Calculated properties

compound	symmetry	system	functional	remark	result	measured
Bh CoPt(11$\bar{2}$0) surface	-	5.4 Å film	DFT-PBEsol	-	vacuum work function 5.05 eV	-
alpha-NaFeO2-type KBiS$_{2}$(11$\bar{2}$0) surface	-	10.4 Å film	DFT-PBEsol	-	IP 4.35 eV	-
As2 Ga3 In3 P4	#8	-	MACE-MPA-0 (machine-learned potential)	-	formation enthalpy -0.29 eV/atom	-
ordered In$_{0.5}$Ga$_{0.5}$As	#160	As$_{\mathrm{In}}^{0}$ (site 2 of 2), 32-atom cell	DFT-PBE	-	mean radial displacement of the defect's first coordination shell (positive outward) -0.019 Å; maximum displacement of a host atom from its unrelaxed position 0.035 Å	-
Br3 Cd1 Cs1	#194	-	PET-MAD-S 1.6 (machine-learned potential)	-	mean atomic volume 35.1 Å^3/atom	Br3 Cd1 Cs1 (P63mc): volume 34.87 Å³/atom (293 K, diffraction)
Be4CuCd	F-43m	neutral Cu-on-Be antisite, 24-atom cell	WC	-	electronic density of states near the Fermi level (within about 0.4 eV) 0.133 states/eV per atom	-
Bi1 Sb5 Te9	#8	free-standing 2D crystal, 1 layer	r2SCAN+D3(BJ)	-	energy of cleavage 0.32 J/m²	-
B6 Mo5	#65	-	DFT-r2SCAN	-	electronic density of states near the Fermi level (within about 0.4 eV) 0.378 states/eV per atom	-
ordered Cs$_{0.5}$K$_{0.5}$F(110) surface	#123	11.7 Å film	DFT-PBE	-	mean nearest-neighbour distance 2.775 Å; vertical distance between the film's topmost and bottommost nuclei 9.145 Å; shortest interatomic distance 2.605 Å	-
Br1 Sb1 Sr1(100) surface	#43	6.2 Å film	PBE0@PBE	doubtful: the cells may differ in a second way, such as a distortion that only some of them made, so their differences needn't come from the stated change	calculated energy gap 1.23 eV	-
ordered CdS$_{0.5}$Te$_{0.5}$	#156	Al$_{\mathrm{Cd}}$ (next to 1 S and 3 Te), 25% Al	DFT-PBEsol	-	unit-cell edge length a 4.409 Å; c 6.752 Å; mean dopant–neighbour distance over the 4 closest atoms 2.574 Å	-
purple plague (AuAl$_{2}$)	#225	-	PET-OMAD-S (machine-learned potential)	-	mean atomic volume 18.0 Å^3/atom	volume 18.00 Å³/atom (diffraction)
Cr2 Ge6 Mo1(001) surface	#21	20.0 Å film	DFT-r2SCAN	doubtful	vacuum work function 4.50 eV	-
TiO2(B)	C2/m	neutral O vacancy (site 2 of 4), 36-atom cell, O-rich	DFT-r2SCAN	doubtful: it includes the strain energy of another functional's geometry	ΔE$_{f}$ 5.44 eV	-
C1 Hf1	#194	V$_{\mathrm{C}}^{0}$, 32-atom cell, C-rich	SevenNet-l3i5 (machine-learned potential)	-	ΔE$_{f}$ 1.94 eV	-
ordered Hf$_{0.25}$Zr$_{0.5}$Ti$_{0.25}$O$_{2}$	#82	V$_{\mathrm{Zr}}^{0}$ (8-fold site), 24-atom cell	DFT-PBEsol	doubtful: the run may have ended in a false, metastable or unconverged electronic or spin state	net spin magnetization integrated over the cell 0.001 μB; highest spin moment of any atom 0.001 μB	-